Simulation summary

crystal	space group	system	theory	remark	result	experiment
monoclinic Ba2CuNiO4	No. 12	-	r2SCAN	-	max. atomic spin moment ms 0.564 Bohr magnetons	-
monoclinic AcCuF6	No. 12	at p = 2.5 GPa	r2SCAN+rVV10	-	max. atomic spin moment ms 1.237 Bohr magnetons	-
cubic NbCoSi	No. 216	keeping the VCoSi lattice	MS2	-	max. atomic spin moment ms 0.000 Bohr magnetons	-
cubic TiNbF6	No. 225	-	PBEsol+SOC	doubtful: a missing or small moment may come from starting with too little spin, or none	max. atomic spin moment ms 0.374 Bohr magnetons	-
trigonal RbNiAsF6	No. 143	-	PBEsol0	-	max. atomic spin moment ms 1.764 Bohr magnetons	-
EuPo	Fm-3m	-	HSE12	-	max. atomic spin moment ms 7.003 Bohr magnetons	-
trigonal Cd2MnI6	No. 162	keeping the Ca2MnI6 lattice	rVV10	-	max. atomic spin moment ms 4.546 Bohr magnetons	-
tetragonal Cs2MoOI5	No. 107	-	SCAN0	not the ground state	max. atomic spin moment ms 0.939 Bohr magnetons	-
Fr2MnI2Cl4	I4/mmm	-0.5% biaxial strain in the (001) plane	r2SCAN	-	max. atomic spin moment ms 3.221 Bohr magnetons; strain energy per atom 0.003 meV per atom; half-trace of the in-plane stress tensor (compression negative) -0.020 GPa	-
tetragonal FeTaO4	No. 119	ε_biax = -3.6% in the (001) plane	HSE06	doubtful: the result may have an error that comes from the set-up or the analysis	max. atomic spin moment ms 4.090 Bohr magnetons	unstrained FeTaO4 (P42/mnm): ordered moment 2.96 μB (for Fe, 77 K)
rhombohedral AgCuF6	No. 148	ε_biax = +1.2% in the (11-20) plane	r2SCAN+D4	-	max. atomic spin moment ms 1.070 Bohr magnetons; strain energy per atom 1.128 meV per atom; half-trace of the in-plane stress tensor (compression negative) 1.207 GPa	-
tetragonal Ba2CrNbS4O2	No. 139	-	MS1	not the ground state	max. atomic spin moment ms 2.820 Bohr magnetons	-
GdHBr2	P63/mmc	on the lattice of ErHBr2	HSE06+D3(BJ)	-	max. atomic spin moment ms 6.830 Bohr magnetons	-
triclinic VN2F4	No. 2	-	LDA	-	max. atomic spin moment ms 0.984 Bohr magnetons	-
orthorhombic CsRb3Ni2O4	No. 38	-	BEEF-vdW	-	max. atomic spin moment ms 1.198 Bohr magnetons	-
BaCoSO	P21/m	-	rev-vdW-DF2	-	max. atomic spin moment ms 2.013 Bohr magnetons	BaCoSO (orthorhombic, BaZnSO type, Cmcm): ordered moment 2.75 μB (for Co, neutron powder diffraction)
wolframite-type NiMoO4	-	ε_biax = -1% in the (010) plane	HSE12s	not the ground state	max. atomic spin moment ms 1.798 Bohr magnetons; strain energy per atom 1.993 meV per atom; half-trace of the in-plane stress tensor (compression negative) -3.086 GPa	unstrained NiMoO4 (C2/m): ordered moment 1.45 μB (for Ni, 1.5 K, neutron powder diffraction)
rhombohedral SrVF6	No. 166	-	AM05	-	max. atomic spin moment ms 0.938 Bohr magnetons	-
monoclinic NiNb2O6	No. 12	-	vdW-DF	-	max. atomic spin moment ms 1.599 Bohr magnetons	-
MnF3	Pm-3m	-	LDA	-	max. atomic spin moment ms 3.865 Bohr magnetons	MnF3 (monoclinic, C2/c): ordered moment 4 μB (for Mn, 4.2 K)
Ba2CoO3	Immm	-	LDA	doubtful	max. atomic spin moment ms 1.347 Bohr magnetons	-
L12 TiCo3	No. 221	ε_biax = -2.4% in the (110) plane	PBEsol	-	max. atomic spin moment ms 0.177 Bohr magnetons	-
orthorhombic Sc3VO4Br4	No. 42	at p = 1.5 GPa	vdW-DF2	-	max. atomic spin moment ms 1.804 Bohr magnetons	-
tetragonal Na2MnSnS4	No. 82	+3% biaxial strain in (001), no Poisson relaxation	LDA	-	max. atomic spin moment ms 4.095 Bohr magnetons	-